Calculated properties

Task: estimate the PW91 result for MnAu (Pm-3m) (on the lattice of MnHg).
Answer: net magnetic moment μ 0.0 μB/atom

Q: What does DFT (PBE) give for cubic Laves phase TaCo2?
A: The formation enthalpy is -0.2 eV atom⁻¹.

Q: What does EAM (force field) give for Al4 Cu1 Ti1 (Cmme, No. 67) (remark: doubtful: it relaxed to a cell whose proportions differ from the given one's by over 8%)?
A: The lowest zone-center optical phonon frequency (negative if imaginary) is -59.28 cm⁻¹.

Task: estimate the DFT (PBE) result for ordered WGe0.5Si1.5 (C2/m, No. 12).
Answer: density of states N(E) averaged over approximately EF ± 0.4 eV 0.156 states/eV per atom

Q: What does GW (G0W0@PBEsol) give for ordered Sc0.5Al0.5N (P-6m2, No. 187) (at the lattice parameters of GaAlN2)?
A: The calculated minimum direct energy gap is 3.628 eV.

Experimentally, CdTe (F-43m) has a volume of 34.01 Å³/atom (diffraction).
Task: estimate the DFT (PBE) result for wurtzite CdTe (P63mc).
Answer: volume per atom 36 Å³ per atom

Task: estimate the r2SCAN meta-GGA result for Al1 In1 P1 Sb1 (R3m, No. 160) (+2% axial strain in the [11-20] direction).
Answer: calculated minimum direct energy gap 0.407 eV

Q: What does mBJ give for N2 Sn1 Zn1 (R3m, No. 160) (at a pressure of 10 GPa)?
A: The calculated energy band gap is 0.0 eV.

Task: estimate the optB88-vdW result for P2TeSe (R-3m) (remark: without LO-TO splitting).
Answer: ω_max(Γ) 250 cm⁻¹

Task: estimate the MACE-MPA-0 (machine-learned potential) result for ordered Hf0.5Zr0.5O2 (R-3m, No. 166) (at a pressure of 3 GPa) (remark: without LO-TO splitting).
Answer: ω_max(Γ) 584 cm⁻¹

Task: estimate the DFT (PBE) result for Co1 Fe1 K2 Se4 (C2, No. 5) (-1.2% isotropic strain within the (001) plane).
Answer: net magnetic moment μ 0.1 μB/atom

Task: estimate the DFT (PBEsol) result for Ba1 F2 S2 Zr1 (P4mm, No. 99).
Answer: volume per atom 17 Å³ per atom

Q: What does DFT (PBEsol) give for Cd2C (Fm-3m)?
A: The bulk modulus is 100 GPa.

Task: estimate the r2SCAN+SOC result for Ca1 Li1 Sn1 (P-6m2, No. 187).
Answer: volume per atom 25 Å³ per atom

Task: estimate the DFT (PBE) result for ScHfIr4 (F-43m).
Answer: density of states N(E) averaged over approximately EF ± 0.2 eV 0.689 states/eV per atom

Q: What does PBE+U give for Mn2Te3O9 (P63/m)?
A: The lattice parameter a is 8.453 angstrom and the lattice parameter c is 7.680 angstrom.

Q: What does DFT-LDA give for Al3 As1 P2 (P3m1, No. 156)?
A: The volume per atom is 21 Å³ per atom.

Experiment gives AgCrS2 (R3m) an ordered moment of 2.66 μB (for Cr, 1.5 K, neutron powder diffraction).
Q: What does DFT (PBEsol) give for AgCrS2 (R3m)?
A: The highest spin moment of any atom is 2.831 Bohr magnetons.

Task: estimate the DFT (PBE) result for Si4 Ti1 W2 Zr1 (Pm, No. 6).
Answer: lattice parameter a 4.925 angstrom, unit cell dimension b 3.982 angstrom, lattice parameter c 6.209 angstrom, density 8.444 g/cm3, mean nearest-neighbour distance 2.531 angstrom and conventional unit cell angle β 91.07 degrees

Task: estimate the PET-OMAD-S (machine-learned potential) result for SiSn (Imm2).
Answer: Hill-averaged shear modulus GH 23.65 GPa, Young's modulus (Voigt–Reuss–Hill average) 61.78 GPa, ν (Hill average) 0.306, empirically estimated Vickers hardness 3.571 GPa, isotropic aggregate VP 4.433 km s⁻¹ and vt (polycrystal) 2.344 km s⁻¹

Task: estimate the DFT (PBEsol) result for Ba1 Ge2 O7 Zr1 (Imma, No. 74).
Answer: calculated minimum direct energy gap 2.187 eV

In experiments on O3 Sc2 (Ia-3), the band gap is 5.7 eV.
Task: estimate the HSE06 hybrid DFT result for O3 Sc2 (R-3c, No. 167).
Answer: calculated minimum direct energy gap 6.146 eV

Task: estimate the DFT (PBEsol) result for SnPbZrTiO6 (Imm2) (-2.4% biaxial strain in the (001) plane) (remark: doubtful: the cell isn't fully relaxed).
Answer: directionally averaged hole effective mass (harmonic mean) 0.540 mₑ, E_strain 5.974 meV atom⁻¹ and average in-plane normal stress (+ tensile, − compressive) -2.406 GPa

Task: estimate the r2SCAN meta-GGA result for Hf1 Sn2 (P6_222, No. 180) (+1.2% isotropic strain within the (0001) plane).
Answer: volume per atom 23 Å³ per atom